According to GW (G₀W₀@r2SCAN), NaAlH₄ [I4₁/a] (start: r²SCAN) has a calculated band gap of 7.48 eV.
According to DFT-r2SCAN, LiLuO₂ [P3m1] has a calculated band gap of 4.67 eV.
At the DFT-PBE level, Tl₃TaS₄ [R3c] shows a calculated band gap of 3.01 eV. When Tl3TaS4 (I-43m) is measured, the band gap is 2.7 eV (optical absorption edge).
At the HSEsol level, GeS₂ [P4₂/nmc] shows a calculated band gap of 2.26 eV. Measurements on GeS2 (amorphous) find an optical gap of 3.2 eV (298 K, approximate).
According to DD-RSH-CAM with spin-orbit coupling, NaCdOF [P4/nmm] has a calculated band gap of 3.37 eV.
At the DFT-HSE06 level, K₂CoF₆ [Fm-3m] shows a calculated band gap of 3.99 eV.
According to DFT-HSE06, Li2HgSc2Te5 [R3m] has a calculated band gap of 0.83 eV.
At the r2SCAN+U level, Sr₅Co₂Fe₂O₁₁ [Immm] shows a calculated band gap of 1.49 eV.
According to DFT-r2SCAN, MgZn8P6 [C2/m] (no spin) has a calculated band gap of 0.06 eV.
According to DFT-HSE06, RbKCu2F6 [P4/m] has a calculated band gap of 4.67 eV.
According to DFT-HSE06, NaTlF₄ [P3] has a calculated band gap of 4.21 eV.
At the DFT-HSE06 level, Ba3La2Al2O7(O2)2 [I4mm] shows a calculated band gap of 2.63 eV.
According to r2SCAN+U+rVV10, TiCl3 [P-1] has a calculated band gap of 1.71 eV.
At the DFT-r2SCAN level, Ni₄O₅ [Cmcm] shows a calculated band gap of 0.00 eV.
At the DD-r2SCANH with spin-orbit coupling level, MoSi₂P₄ [P6₃/mmc] shows a calculated band gap of 1.12 eV.
According to r2SCAN+rVV10, AgFeSe₂ [Pna2₁] has a calculated band gap of 0.59 eV. Measurements on AgFeSe2 (phase not stated) find a band gap of 0.3 eV.